monoclinic Nb4 Ni1 Zr4 in C2/m, monoclinic by r2SCAN meta-GGA → relative spread of the superconducting gap over the Fermi surface (r2SCAN, with any SOC correction) 26 %, r2SCAN London penetration depth λL in the clean limit, including any SOC correction 94 nm, superconducting coherence length in the clean limit 9 nm, r2SCAN λ⟨ω²⟩ with spin-orbit correction where applied 294 meV², Allen-Dynes logarithmic average frequency ωln (r2SCAN, any SOC correction included) 12.4 meV
orthorhombic CaTiO3 in Pnma by PBEsol, harmonic → softest optical mode frequency at q = 0 in GGA-PBEsol (negative if unstable) 32 cm⁻¹, PBEsol wavenumber of the highest mode at q = 0 with no LO-TO correction 798 cm⁻¹, lowest phonon frequency at cell-doubling q-points (PBEsol, negative if imaginary) 62 cm⁻¹, PBEsol frequency of the most unstable phonon mode (negative, or 0 if no mode is unstable) 0 cm⁻¹, PBEsol highest phonon frequency ω_max 798 cm⁻¹, PBEsol mean phonon frequency ⟨ω⟩ 338 cm⁻¹
hexagonal Cs1 H3 Mg1 in P6₃/mmc, hexagonal by r2SCAN meta-GGA → net magnetic moment μ 0.00 μB per atom
monoclinic PbV₂O₆ (lead metavanadate) in C2/m, monoclinic by r2SCANh → computed bandgap 3.00 eV; vs measured: PbV2O6 (Pnma): band gap 2.6 eV